Relaxed structures from a DFT study of Co on Zr's site in Pb2ZrTiO6 (R3m)

They can include metastable forms and reference structures, such as a clean host or a free molecule. Learned potentials proposed many of the starting structures, and made any amorphous part.

A periodic cell (CoO78Pb26Ti13Zr12, charge -2, atomic moments summing to 3 μB), relaxed in r2SCAN:
130
Lattice="11.4679 -3.3105 4.7477 8.6009 1.6552 -9.4954 2.867 8.2762 9.4954" pbc="T T T"
O 9.951 2.439 -7.618
Ti 8.631 1.651 -6.243
O 7.173 0.812 -5.329
O 10.035 0.823 -5.31
O 12.891 0.846 -5.312
O 15.77 0.837 -5.303
O 8.603 3.307 -5.327
Pb 11.503 3.284 -4.774
Zr 11.491 -0.013 -3.873
Zr 17.22 0 -3.898
Zr 8.607 4.938 -3.862
O 13.004 -0.885 -2.866
O 15.699 -0.874 -2.876
O 18.713 -0.897 -2.876
O 5.725 1.747 -2.876
O 11.478 1.741 -2.863
O 17.213 1.752 -2.87
O 7.068 4.088 -2.861
O 10.125 4.067 -2.866
O 12.825 4.076 -2.886
Pb 14.367 1.651 -2.423
Pb 11.433 6.651 -2.424
Pb 8.629 1.617 -2.318
Ti 14.333 -1.649 -1.495
Ti 5.75 3.323 -1.499
Ti 11.479 3.31 -1.497
Ti 17.212 3.303 -1.5
O 2.839 -0.002 -0.569
O 14.364 -0.002 -0.57
O 4.299 2.447 -0.58
O 7.142 2.475 -0.552
O 12.926 2.48 -0.575
O 15.787 2.462 -0.566
O 18.658 2.491 -0.574
O 11.473 4.968 -0.567
O 17.198 4.962 -0.579
O 12.912 7.44 -0.566
O 10.07 7.463 -0.579
O 8.612 -0.042 -0.541
O 10.073 2.495 -0.54
Pb 17.175 -0.001 -0.026
Pb 5.869 0.114 -0.012
Pb 11.32 0.075 -0.015
Pb 8.621 4.803 -0.006
Pb 14.369 4.987 -0.01
Co 8.575 1.665 0.796
Zr 2.892 1.657 0.887
Zr 14.315 1.667 0.895
Zr 11.477 6.598 0.889
O 11.445 -1.551 1.877
O 15.818 0.732 1.874
O 4.391 0.777 1.88
O 7.089 0.757 1.903
O 10.093 0.777 1.878
O 12.794 0.791 1.881
O 2.869 3.42 1.868
O 8.616 3.391 1.884
O 14.39 3.416 1.881
O 20.115 3.38 1.864
O 7.228 5.688 1.891
O 9.941 5.743 1.878
O 18.701 5.664 1.877
O 13.019 5.76 1.881
O 15.71 5.759 1.857
O 11.46 8.367 1.869
Pb 8.651 -1.251 2.199
Pb 11.103 3.095 2.189
Pb 14.407 -1.653 2.314
Pb 6.024 3.209 2.251
Pb 17.22 3.407 2.31
Pb 8.639 8.349 2.295
Pb 14.445 8.252 2.31
Ti 5.766 0.018 3.241
Ti 8.613 4.985 3.248
Ti 11.502 -0.008 3.252
Ti 14.301 4.941 3.252
Ti 20.086 5.002 3.261
O 10.029 -0.818 4.174
O 12.91 -0.822 4.183
O 17.168 1.639 4.199
O 5.737 1.663 4.184
O 11.438 1.653 4.177
O 7.191 4.102 4.183
O 10.034 4.123 4.173
O 18.642 4.116 4.171
O 4.31 4.168 4.203
O 15.802 4.153 4.161
O 8.601 6.614 4.191
O 14.354 6.633 4.166
O 20.059 6.569 4.24
O 12.962 4.152 4.252
Pb 8.62 1.677 4.723
Pb 14.361 1.688 4.731
Pb 5.715 6.632 4.726
Pb 11.506 6.63 4.72
Pb 17.238 6.613 4.712
Zr 5.734 3.32 5.619
Zr 11.484 3.317 5.6
Zr 17.233 3.304 5.618
Zr 8.616 8.271 5.623
O 7.253 2.429 6.629
O 9.949 2.443 6.615
O 12.96 2.413 6.625
O 15.645 2.502 6.61
O 5.777 5.068 6.621
O 11.463 5.066 6.613
O 17.229 5.063 6.611
O 4.368 7.369 6.617
O 7.066 7.435 6.622
O 10.129 7.402 6.631
O 12.815 7.403 6.617
Pb 11.494 0.023 7.069
Pb 8.589 4.942 7.074
Pb 14.375 4.896 7.059
Ti 14.377 1.621 7.998
Ti 5.745 6.626 8.009
Ti 11.48 6.601 7.997
O 12.911 0.808 8.92
O 14.32 3.307 8.917
O 15.803 5.745 8.926
O 7.17 5.778 8.92
O 10.04 5.78 8.925
O 12.921 5.787 8.921
O 18.662 5.81 8.915
Pb 11.496 3.263 9.48
Pb 2.892 8.248 9.473
Zr 8.643 4.988 10.377
Zr 14.326 4.98 10.378
O 12.825 4.059 11.367
O 8.575 6.712 11.395

A periodic cell (CoO78Pb26Ti13Zr12, atomic moments summing to 1 μB), relaxed in r2SCAN:
130
Lattice="11.4679 -3.3105 4.7477 8.6009 1.6552 -9.4954 2.867 8.2762 9.4954" pbc="T T T"
O 9.962 2.442 -7.61
Ti 8.62 1.681 -6.242
O 7.172 0.822 -5.338
O 10.022 0.806 -5.313
O 8.622 3.31 -5.322
O 12.917 0.847 -5.245
Pb 11.415 3.318 -4.767
Zr 11.481 -0.026 -3.853
Zr 17.22 0.05 -3.939
Zr 8.572 4.963 -3.865
O 13.004 -0.891 -2.851
O 15.729 -0.894 -2.895
O 18.691 -0.936 -2.894
O 11.426 1.745 -2.868
O 5.697 1.767 -2.872
O 17.172 1.756 -2.854
O 7.059 4.094 -2.858
O 10.112 4.082 -2.879
O 12.821 4.059 -2.874
Pb 8.615 1.62 -2.439
Pb 14.398 1.673 -2.419
Pb 11.397 6.674 -2.449
Ti 14.302 -1.632 -1.482
Ti 5.739 3.332 -1.505
Ti 11.484 3.301 -1.522
Ti 17.202 3.328 -1.506
O 2.821 0.001 -0.556
O 14.38 0.015 -0.56
O 8.624 0.08 -0.556
O 4.32 2.434 -0.573
O 9.994 2.44 -0.558
O 7.201 2.471 -0.564
O 12.886 2.468 -0.569
O 18.643 2.503 -0.573
O 11.439 4.942 -0.572
O 17.193 4.993 -0.572
O 12.905 7.424 -0.573
O 10.057 7.468 -0.568
O 15.763 2.49 -0.55
Pb 5.893 0.099 -0.089
Pb 11.297 0.098 -0.072
Pb 8.577 4.8 -0.09
Pb 17.124 0.043 -0.041
Pb 14.378 4.999 -0.012
Pb 11.499 9.881 -0.021
Co 8.598 1.663 0.635
Zr 2.928 1.629 0.92
Zr 14.29 1.67 0.914
Zr 11.402 6.556 0.871
O 7.309 0.89 1.642
O 8.63 3.174 1.64
O 9.945 0.884 1.689
O 5.842 -1.469 1.876
O 11.411 -1.495 1.883
O 4.509 0.835 1.883
O 12.722 0.837 1.879
O 15.811 0.762 1.9
O 2.878 3.417 1.873
O 14.362 3.44 1.885
O 20.104 3.395 1.87
O 7.246 5.599 1.868
O 9.915 5.636 1.869
O 18.687 5.682 1.878
O 13.024 5.837 1.883
O 15.718 5.792 1.871
O 11.53 8.337 1.858
Pb 8.629 -1.225 2.166
Pb 6.037 3.128 2.202
Pb 11.108 3.078 2.165
Pb 8.582 8.554 2.244
Pb 14.487 -1.741 2.3
Pb 17.208 3.439 2.308
Pb 14.145 8.09 2.252
Ti 5.638 -0.061 3.292
Ti 11.581 -0.044 3.29
Ti 14.295 4.917 3.269
Ti 20.071 5.024 3.257
Ti 8.593 5.077 3.289
O 7.209 -0.752 4.143
O 5.809 1.658 4.143
O 7.211 4.059 4.135
O 9.996 4.097 4.138
O 10.035 -0.778 4.153
O 12.925 -0.797 4.235
O 17.177 1.633 4.209
O 11.417 1.659 4.153
O 18.623 4.138 4.183
O 4.286 4.173 4.223
O 15.794 4.169 4.182
O 8.577 6.601 4.248
O 14.313 6.638 4.181
O 20.045 6.579 4.241
O 12.945 4.17 4.258
Pb 8.574 1.684 4.671
Pb 14.345 1.667 4.745
Pb 17.233 6.54 4.721
Pb 5.667 6.654 4.738
Pb 11.501 6.659 4.719
Zr 5.723 3.308 5.587
Zr 11.443 3.324 5.579
Zr 17.246 3.275 5.637
Zr 8.612 8.299 5.611
O 9.941 2.444 6.627
O 12.93 2.411 6.605
O 7.243 2.454 6.635
O 15.629 2.523 6.621
O 17.234 5.046 6.623
O 5.811 5.073 6.597
O 11.451 5.087 6.635
O 4.337 7.373 6.621
O 12.796 7.426 6.627
O 7.031 7.511 6.624
O 10.127 7.456 6.636
Pb 11.509 0.091 7.052
Pb 8.532 4.917 7.065
Pb 14.369 4.855 7.051
Ti 14.375 1.627 8.005
Ti 5.724 6.614 8.013
Ti 11.467 6.588 7.967
O 12.901 0.816 8.914
O 14.304 3.323 8.923
O 7.162 5.797 8.924
O 10.036 5.843 8.933
O 12.899 5.829 8.936
O 15.808 5.752 8.949
O 18.67 5.843 8.907
Pb 11.487 3.282 9.473
Zr 8.634 5.034 10.393
Zr 14.302 5.018 10.39
O 12.821 4.068 11.377

A periodic cell (CoO78Pb26Ti13Zr12, charge +2, atomic moments summing to 2.8 μB), relaxed in r2SCAN:
130
Lattice="11.4679 -3.3105 4.7477 8.6009 1.6552 -9.4954 2.867 8.2762 9.4954" pbc="T T T"
O 9.988 2.43 -7.604
Ti 8.639 1.684 -6.252
O 7.184 0.821 -5.343
O 10.025 0.798 -5.312
O 12.926 0.827 -5.265
O 8.624 3.315 -5.327
Pb 11.422 3.332 -4.771
Zr 11.494 -0.013 -3.858
Zr 17.235 0.062 -3.93
Zr 8.585 4.968 -3.868
O 13.01 -0.895 -2.856
O 15.737 -0.894 -2.907
O 18.702 -0.931 -2.905
O 11.448 1.748 -2.864
O 5.708 1.77 -2.878
O 17.19 1.768 -2.858
O 10.123 4.087 -2.882
O 12.822 4.08 -2.874
O 7.082 4.096 -2.849
Pb 8.642 1.649 -2.442
Pb 14.401 1.684 -2.423
Pb 11.407 6.668 -2.449
Ti 14.33 -1.631 -1.488
Ti 5.748 3.333 -1.505
Ti 11.496 3.31 -1.518
Ti 17.217 3.326 -1.508
O 2.85 0.003 -0.553
O 14.377 0.02 -0.561
O 8.653 0.169 -0.551
O 4.346 2.436 -0.571
O 7.234 2.457 -0.566
O 9.988 2.478 -0.57
O 12.895 2.485 -0.566
O 15.773 2.498 -0.556
O 18.662 2.513 -0.574
O 11.445 4.961 -0.583
O 17.213 5.002 -0.578
O 12.917 7.442 -0.566
O 10.061 7.492 -0.568
Pb 5.9 0.069 -0.109
Pb 11.345 0.053 -0.104
Pb 8.597 4.815 -0.113
Pb 17.159 0.033 -0.04
Pb 14.372 4.979 -0.022
Co 8.629 1.64 0.667
Zr 2.942 1.618 0.909
Zr 14.31 1.659 0.903
Zr 11.409 6.562 0.865
O 7.357 0.859 1.618
O 9.942 0.903 1.621
O 8.637 3.131 1.605
O 5.877 -1.473 1.871
O 11.407 -1.469 1.861
O 4.551 0.834 1.865
O 15.831 0.775 1.912
O 12.709 0.856 1.867
O 2.935 3.409 1.868
O 14.362 3.438 1.872
O 20.123 3.405 1.871
O 7.262 5.577 1.867
O 9.928 5.608 1.86
O 18.698 5.687 1.864
O 13.016 5.819 1.87
O 15.711 5.795 1.882
O 11.535 8.338 1.863
Pb 8.608 -1.365 2.235
Pb 11.268 3.155 2.247
Pb 14.16 8.088 2.249
Pb 8.605 8.554 2.247
Pb 14.533 -1.77 2.282
Pb 5.853 3.237 2.279
Pb 17.212 3.42 2.303
Ti 20.075 5.025 3.24
Ti 5.64 -0.051 3.29
Ti 11.61 -0.061 3.292
Ti 14.315 4.922 3.26
Ti 8.6 5.079 3.291
O 10.043 -0.776 4.128
O 7.222 -0.746 4.126
O 5.8 1.657 4.146
O 11.421 1.653 4.136
O 7.224 4.058 4.136
O 10.002 4.073 4.126
O 12.937 -0.802 4.249
O 17.201 1.634 4.204
O 12.903 4.144 4.184
O 15.785 4.149 4.184
O 4.338 4.162 4.162
O 18.636 4.151 4.181
O 8.591 6.598 4.249
O 14.287 6.62 4.185
O 20.04 6.635 4.17
Pb 8.573 1.713 4.66
Pb 14.389 1.658 4.733
Pb 17.25 6.559 4.717
Pb 5.693 6.674 4.734
Pb 11.555 6.697 4.674
Zr 5.73 3.318 5.598
Zr 11.461 3.306 5.58
Zr 17.268 3.283 5.632
Zr 8.647 8.293 5.611
O 9.953 2.447 6.618
O 12.958 2.394 6.598
O 7.261 2.467 6.625
O 15.663 2.506 6.613
O 17.241 5.044 6.632
O 5.819 5.086 6.601
O 11.475 5.076 6.644
O 4.356 7.397 6.627
O 12.811 7.435 6.629
O 7.05 7.519 6.619
O 10.151 7.465 6.659
Pb 11.525 0.076 7.048
Pb 14.432 4.894 7.043
Pb 8.519 4.906 7.051
Ti 11.477 6.533 7.916
Ti 14.37 1.651 7.991
Ti 5.731 6.614 8.009
O 12.934 0.809 8.913
O 14.324 3.329 8.919
O 7.186 5.814 8.925
O 15.815 5.771 8.944
O 18.683 5.847 8.908
O 12.929 5.871 8.929
O 10.071 5.856 8.95
Pb 11.475 3.293 9.466
Pb 2.914 8.211 9.465
Zr 8.63 5.025 10.381
Zr 14.316 5.015 10.383
O 12.817 4.1 11.366

A periodic cell (CoO78Pb26Ti13Zr12, charge +4, atomic moments summing to 1 μB), relaxed in r2SCAN with forces of up to 0.21 eV/Å left:
130
Lattice="11.4679 -3.3105 4.7477 8.6009 1.6552 -9.4954 2.867 8.2762 9.4954" pbc="T T T"
O 9.91 2.548 -7.578
Ti 8.599 1.643 -6.244
O 7.268 0.594 -5.368
O 10.114 0.973 -5.307
O 8.368 3.265 -5.329
O 12.974 0.688 -5.237
Pb 11.384 3.227 -4.845
Zr 17.22 0.029 -3.917
Zr 8.533 4.944 -3.874
Zr 11.451 -0.002 -3.836
O 18.609 -1.058 -2.871
O 15.608 -0.758 -2.878
O 6.462 1.684 -2.874
O 9.73 3.502 -2.868
O 12.854 -1.038 -2.816
O 9.647 -0.279 -2.788
O 11.739 1.734 -2.848
O 17.279 1.726 -2.805
O 12.608 4.258 -2.843
Pb 14.405 1.554 -2.451
Pb 11.42 6.754 -2.49
Pb 8.61 1.658 -2.238
Ti 5.737 3.398 -1.553
Ti 11.567 3.272 -1.528
Ti 17.169 3.306 -1.481
Ti 14.33 -1.663 -1.448
O 8.181 0.13 -0.553
O 4.56 2.1 -0.622
O 10.048 2.117 -0.575
O 7.441 2.662 -0.564
O 11.195 4.868 -0.569
O 12.954 7.305 -0.566
O 15.89 -2.291 -0.501
O 2.664 -0.037 -0.509
O 14.225 0.006 -0.549
O 15.826 2.36 -0.483
O 12.924 2.588 -0.488
O 18.684 2.556 -0.539
O 17.073 4.951 -0.509
O 10.098 7.575 -0.532
Pb 17.22 0.027 -0.173
Pb 11.384 0.053 -0.093
Pb 8.605 4.871 -0.108
Pb 11.486 9.828 -0.051
Pb 5.87 0.181 0.048
Pb 14.395 4.921 0.005
Co 8.598 1.693 0.713
Zr 2.888 1.609 0.916
Zr 14.331 1.6 0.936
Zr 11.417 6.521 0.853
O 9.751 0.678 1.629
O 8.861 3.174 1.626
O 7.161 1.146 1.698
O 5.969 -1.447 1.832
O 11.495 -1.511 1.935
O 15.759 0.461 1.939
O 4.427 0.709 1.914
O 12.649 0.923 1.892
O 18.382 0.998 1.921
O 20.255 3.326 1.91
O 3.051 3.39 1.875
O 14.48 3.368 1.921
O 7.195 5.494 1.896
O 18.624 5.566 1.888
O 12.948 5.658 1.885
O 9.878 5.765 1.941
O 15.664 5.854 1.934
O 11.655 8.309 1.858
Pb 8.623 -1.402 2.224
Pb 8.623 8.424 2.239
Pb 14.338 -1.84 2.271
Pb 5.835 3.244 2.274
Pb 11.343 3.201 2.274
Pb 17.219 3.484 2.27
Pb 14.15 8.108 2.265
Ti 5.64 -0.057 3.34
Ti 11.584 -0.051 3.318
Ti 14.304 4.91 3.296
Ti 20.061 5.002 3.276
Ti 8.562 5.052 3.312
O 7.24 -0.692 4.146
O 10.079 -0.859 4.186
O 13.002 -0.698 4.247
O 5.606 1.621 4.231
O 11.295 1.66 4.163
O 7.245 3.946 4.181
O 12.943 4.014 4.204
O 18.672 4.014 4.202
O 10.052 4.217 4.202
O 15.799 4.213 4.248
O 4.364 4.262 4.216
O 19.916 6.578 4.236
O 17.033 1.529 4.294
O 8.432 6.584 4.265
O 14.112 6.603 4.252
Pb 11.425 6.59 4.583
Pb 8.579 1.687 4.659
Pb 5.647 6.635 4.724
Pb 14.346 1.696 4.765
Pb 17.212 6.568 4.751
Zr 5.686 3.288 5.635
Zr 11.443 3.289 5.63
Zr 8.654 8.244 5.633
Zr 17.248 3.283 5.659
O 12.883 2.278 6.646
O 5.899 5.088 6.613
O 11.735 5.117 6.622
O 9.99 7.116 6.619
O 4.279 7.32 6.644
O 7.148 2.353 6.69
O 9.876 2.54 6.661
O 15.599 2.591 6.66
O 17.354 5.028 6.687
O 7.02 7.652 6.683
Pb 11.475 0.035 7.042
Pb 8.477 4.892 7.025
Pb 14.415 4.853 7.039
Ti 11.394 6.507 7.932
Ti 14.348 1.614 8.029
Ti 5.722 6.594 8.04
O 12.951 6.028 8.925
O 12.989 0.625 8.981
O 14.195 3.294 8.96
O 10.146 5.648 8.964
O 15.872 5.674 9.002
O 7.226 5.897 8.951
Pb 11.444 3.263 9.47
Zr 8.604 5.015 10.389
Zr 14.273 5.024 10.372
O 12.743 4.164 11.38

A periodic cell (CoO78Pb26Ti13Zr12, charge +1, atomic moments summing to 1.9 μB), relaxed in r2SCAN:
130
Lattice="11.4679 -3.3105 4.7477 8.6009 1.6552 -9.4954 2.867 8.2762 9.4954" pbc="T T T"
O 9.939 2.39 -7.59
Ti 8.679 1.684 -6.245
O 10.031 0.748 -5.295
O 7.191 0.772 -5.308
O 12.935 0.78 -5.25
O 15.767 0.856 -5.268
O 8.538 3.271 -5.267
Pb 11.777 3.526 -5.251
Zr 17.271 0.049 -3.899
Zr 8.718 4.941 -3.854
Zr 11.53 0.056 -3.829
O 15.699 -0.954 -2.889
O 12.933 -0.978 -2.801
O 18.65 -0.992 -2.831
O 5.645 1.718 -2.792
O 7.06 4.072 -2.847
O 12.877 4.07 -2.827
O 11.362 1.658 -2.651
O 17.103 1.651 -2.705
O 10.02 3.983 -2.669
Pb 11.645 6.863 -2.552
Pb 14.62 1.829 -2.534
Pb 8.753 1.705 -2.408
Ti 11.645 3.396 -1.666
Ti 14.403 -1.601 -1.482
Ti 5.796 3.34 -1.531
Ti 17.293 3.355 -1.52
O 12.892 7.428 -0.565
O 14.356 -0.057 -0.49
O 2.771 -0.023 -0.536
O 8.465 0.006 -0.502
O 4.326 2.441 -0.505
O 7.167 2.386 -0.499
O 12.806 2.407 -0.489
O 15.721 2.503 -0.503
O 11.402 4.859 -0.474
O 17.158 4.957 -0.537
O 10.049 7.477 -0.531
O 9.848 2.313 -0.389
O 18.542 2.434 -0.445
Pb 6.001 0.076 -0.151
Pb 17.386 0.202 -0.191
Pb 11.432 0.369 -0.168
Pb 8.868 4.66 -0.114
Pb 14.489 4.961 -0.046
Zr 2.96 1.624 0.845
Co 8.556 1.576 0.758
Zr 14.369 1.65 0.874
Zr 11.503 6.561 0.859
O 9.735 0.762 1.694
O 8.49 3.11 1.698
O 7.084 0.882 1.784
O 12.68 0.835 1.888
O 14.257 3.377 1.921
O 19.996 3.366 1.923
O 7.271 5.58 1.939
O 9.971 5.608 1.913
O 12.98 5.725 1.931
O 15.705 5.725 1.916
O 18.702 5.684 1.885
O 11.447 8.315 1.888
O 11.322 -1.52 1.98
O 4.292 0.707 2.022
O 15.772 0.725 2.002
O 2.784 3.247 2.086
Pb 6.125 3.169 2.107
Pb 14.636 -1.635 2.232
Pb 11.629 3.347 2.248
Pb 17.462 3.392 2.228
Pb 8.768 8.491 2.23
Pb 8.72 -1.526 2.268
Pb 14.405 8.283 2.31
Ti 5.75 -0.059 3.265
Ti 11.61 -0.039 3.301
Ti 14.407 4.973 3.256
Ti 20.139 4.982 3.265
Ti 8.667 5.075 3.287
O 7.243 4 4.144
O 9.99 -0.745 4.19
O 5.628 1.631 4.197
O 11.334 1.643 4.16
O 17.187 1.603 4.237
O 9.977 4.032 4.215
O 12.904 4.09 4.206
O 18.615 4.182 4.215
O 14.313 6.579 4.248
O 20.064 6.625 4.175
O 12.891 -0.768 4.311
O 15.712 4.047 4.253
O 4.211 4.1 4.3
O 8.6 6.558 4.286
Pb 8.825 1.78 4.518
Pb 14.531 1.812 4.591
Pb 17.307 6.566 4.719
Pb 11.614 6.726 4.674
Pb 5.75 6.798 4.696
Zr 17.348 3.247 5.636
Zr 11.527 3.34 5.61
Zr 5.861 3.379 5.557
Zr 8.671 8.324 5.609
O 12.939 2.294 6.621
O 9.947 2.387 6.649
O 15.671 2.404 6.631
O 17.128 4.981 6.648
O 5.743 5.064 6.637
O 4.294 7.328 6.629
O 12.793 7.406 6.647
O 7.029 7.48 6.632
O 7.191 2.335 6.664
O 11.408 5.034 6.687
O 10.066 7.346 6.672
Pb 11.755 0.114 6.978
Pb 8.781 5.07 7.028
Pb 14.613 5.059 6.971
Ti 14.434 1.72 7.972
Ti 5.804 6.622 8.007
Ti 11.528 6.62 7.993
O 18.633 5.731 8.935
O 10.019 5.798 8.941
O 12.863 0.847 8.986
O 14.304 3.299 8.95
O 15.826 5.715 8.975
O 7.144 5.779 8.967
O 12.868 5.808 8.987
Pb 11.601 3.299 9.457
Pb 2.981 8.171 9.461
Zr 8.662 4.999 10.382
Zr 14.35 5.093 10.363
O 12.841 4.037 11.356
O 8.626 6.725 11.428

A periodic cell (CoO78Pb26Ti13Zr12, charge +2, atomic moments summing to 2.8 μB), relaxed in r2SCAN:
130
Lattice="11.4679 -3.3105 4.7477 8.6009 1.6552 -9.4954 2.867 8.2762 9.4954" pbc="T T T"
O 9.996 2.376 -7.607
Ti 8.613 1.684 -6.245
O 9.982 0.75 -5.311
O 7.124 0.905 -5.34
O 12.88 0.88 -5.265
O 8.662 3.325 -5.33
Pb 11.432 3.357 -4.761
Zr 11.471 -0.002 -3.851
Zr 17.213 0.078 -3.924
Zr 8.576 4.972 -3.866
O 15.755 -0.926 -2.887
O 18.726 -0.852 -2.903
O 13.025 -0.841 -2.857
O 5.639 1.776 -2.876
O 11.398 1.753 -2.855
O 17.147 1.781 -2.855
O 12.85 4.033 -2.872
O 10.148 4.15 -2.871
O 7.099 4.046 -2.847
Pb 8.589 1.647 -2.439
Pb 14.344 1.729 -2.417
Pb 11.396 6.651 -2.44
Ti 14.308 -1.613 -1.477
Ti 5.706 3.341 -1.513
Ti 11.454 3.311 -1.5
Ti 17.195 3.331 -1.497
O 2.911 0.008 -0.552
O 8.709 0.108 -0.574
O 7.201 2.339 -0.589
O 12.861 2.445 -0.565
O 4.311 2.486 -0.556
O 9.951 2.524 -0.564
O 18.619 2.471 -0.566
O 11.5 4.964 -0.574
O 17.249 5.004 -0.566
O 10.008 7.422 -0.567
O 12.869 7.497 -0.554
O 14.403 0.022 -0.548
O 15.733 2.543 -0.546
Pb 5.828 0.082 -0.105
Pb 11.32 0.09 -0.098
Pb 8.584 4.862 -0.101
Pb 17.157 0.034 -0.047
Pb 14.342 4.976 -0.029
Pb 11.478 9.884 -0.023
Co 8.578 1.643 0.674
Zr 2.913 1.633 0.917
Zr 14.297 1.659 0.906
Zr 11.397 6.578 0.873
O 7.347 0.773 1.597
O 9.907 0.948 1.618
O 8.465 3.113 1.589
O 9.947 5.536 1.848
O 5.795 -1.467 1.871
O 11.327 -1.454 1.858
O 12.706 0.831 1.873
O 15.847 0.83 1.929
O 4.546 0.887 1.869
O 2.831 3.409 1.88
O 14.265 3.439 1.869
O 20.044 3.408 1.875
O 7.286 5.631 1.865
O 15.716 5.74 1.893
O 18.712 5.746 1.877
O 13.015 5.863 1.88
O 11.439 8.349 1.87
Pb 8.601 -1.354 2.232
Pb 8.566 8.561 2.246
Pb 14.478 -1.793 2.291
Pb 11.374 3.23 2.295
Pb 5.827 3.266 2.297
Pb 17.223 3.408 2.307
Pb 14.155 8.125 2.267
Ti 5.626 -0.038 3.293
Ti 11.591 -0.044 3.299
Ti 14.323 4.937 3.263
Ti 20.062 5.027 3.252
Ti 8.597 5.088 3.298
O 7.179 -0.788 4.131
O 9.995 -0.725 4.126
O 5.831 1.665 4.146
O 9.971 4.04 4.13
O 7.191 4.116 4.145
O 12.896 -0.856 4.236
O 17.259 1.625 4.211
O 11.459 1.654 4.162
O 4.295 4.111 4.166
O 15.743 4.091 4.191
O 12.851 4.177 4.161
O 18.601 4.175 4.181
O 8.653 6.614 4.242
O 14.345 6.616 4.193
O 20.09 6.619 4.204
Pb 8.59 1.732 4.663
Pb 14.365 1.675 4.749
Pb 17.227 6.578 4.733
Pb 5.659 6.686 4.734
Pb 11.521 6.676 4.713
Zr 5.727 3.332 5.611
Zr 11.453 3.326 5.614
Zr 17.245 3.291 5.644
Zr 8.616 8.3 5.613
O 9.96 2.423 6.628
O 15.696 2.427 6.624
O 7.271 2.51 6.637
O 12.991 2.48 6.617
O 5.715 5.1 6.607
O 11.393 5.091 6.642
O 17.188 5.05 6.631
O 12.844 7.362 6.634
O 4.381 7.485 6.637
O 7.07 7.468 6.631
O 10.166 7.519 6.645
Pb 11.482 0.053 7.063
Pb 8.556 4.925 7.072
Pb 14.377 4.939 7.067
Ti 14.347 1.661 8.003
Ti 5.717 6.609 8.017
Ti 11.458 6.596 7.967
O 12.892 0.869 8.928
O 14.382 3.33 8.941
O 7.137 5.763 8.932
O 12.881 5.798 8.929
O 15.766 5.822 8.942
O 18.63 5.801 8.918
O 10.015 5.895 8.943
Pb 11.46 3.3 9.475
Zr 8.608 5.022 10.396
Zr 14.296 5.029 10.395
O 12.838 4.051 11.382

A periodic cell (CoO36Pb12Ti6Zr5, charge +2, atomic moments summing to 2.8 μB), relaxed in r2SCAN with forces of up to 0.14 eV/Å left:
60
Lattice="5.7339 -6.621 -4.7477 -2.867 8.2762 -4.7477 5.7339 6.621 4.7477" pbc="T T T"
O 4.577 2.477 -7.782
O 3.001 0.167 -7.591
O 1.647 2.508 -7.58
Ti 2.737 1.595 -6.186
O 4.344 0.892 -5.342
O 2.968 3.311 -5.305
O 4.421 5.686 -5.31
O 7.182 5.753 -5.344
O 1.584 5.901 -5.34
O 5.627 -1.724 -5.203
Pb 5.528 3.355 -4.939
Pb 3.029 -1.598 -4.79
Zr 8.549 5.08 -3.951
Zr 5.841 0.017 -3.898
Zr 2.774 4.917 -3.872
O 1.491 9.161 -2.985
O 4.199 -0.686 -2.869
O 4.382 4.151 -2.861
O 2.968 6.754 -2.871
O 3.014 -3.155 -2.82
O 7.229 -1.006 -2.822
O 5.727 1.771 -2.801
O 7.103 4.192 -2.765
O 1.363 4.054 -2.741
O 4.282 9.163 -2.743
Pb -0.134 6.954 -2.592
Pb 5.839 -3.276 -2.466
Pb 8.797 1.708 -2.485
Pb 5.509 6.432 -2.513
Pb 3.039 1.538 -2.375
Ti 5.902 3.31 -1.569
Ti -0.098 3.458 -1.643
Ti 2.852 -1.74 -1.516
Ti 2.897 8.209 -1.477
Ti 8.605 -1.541 -1.436
O 1.444 7.478 -0.574
O 8.61 -0.006 -0.48
O 4.274 2.41 -0.485
O 10.13 2.383 -0.534
O 7.226 2.564 -0.498
O 5.585 4.955 -0.526
O 7.185 7.422 -0.466
O 4.307 7.502 -0.504
O 2.939 9.942 -0.526
O 3.067 0.069 -0.443
O 1.636 2.291 -0.419
O 4.474 12.392 -0.408
Pb 5.478 9.792 -0.209
Pb 5.556 -0.016 -0.131
Pb 0.136 0.323 -0.073
Pb 3.001 4.712 -0.097
Co 2.948 1.638 0.696
Zr 8.622 1.666 0.906
Zr 5.756 6.53 0.947
O 3.015 3.141 1.68
O 4.159 5.672 1.881
O 5.617 8.322 1.912
O 7.26 5.79 2.044
O 4.3 10.672 1.953
Pb 5.476 3.043 2.153
